Computed values

We ran PBE on GaB2N2P [P3m1, trigonal] and found that its calculated energy band gap is 0.67 eV.
When NaSr2OsS6 [Fm-3m] (at 6 GPa) is calculated with optB86b-vdW, the calculated energy band gap is 0.00 eV.
We ran LAK on Bi2LaLiO7 [I-4m2, tetragonal] (lattice parameters set to LiLaNb2O7 values) and found that its calculated energy band gap is 0.00 eV.
When ZnCuO2 [Pmma, orthorhombic] is calculated with HSE06, the calculated energy band gap is 0.00 eV.
When SnZrS4 [P2/m, monoclinic] (at 2 gigapascals) is calculated with HSE06, the calculated energy band gap is 0.26 eV.
When GaAl7P8 [Pm] is calculated with HSE06, the calculated energy band gap is 2.51 eV.
When wurtzite lithium fluoride [P63mc, hexagonal] is calculated with PBE, the calculated energy band gap is 7.77 eV. As measured, LiF (Fm-3m) has a band gap of 14.2 eV.
We ran LDA on Sb4Al2P3As3 [P3m1] (at 4 GPa) and found that its calculated energy band gap is 0.00 eV.
We ran PBEsol on TiZr2HfN4 [Pmm2, orthorhombic] (uniaxial strain ε = -1% along [100]) and found that its calculated energy band gap is 0.00 eV.
When rhombohedral perovskite potassium metaniobate is calculated with r2SCAN, the calculated energy band gap is 2.71 eV.
We ran HSE06@PBE on HgCd2S3 [I-4m2, tetragonal] ((001) plane strained biaxially by +2%) (remark: doubtful: the k-mesh, or the interpolation on it, may be too coarse) and found that its calculated energy band gap is 1.26 eV.
When TiNF [F-43m] is calculated with HSE06, the calculated energy band gap is 2.97 eV.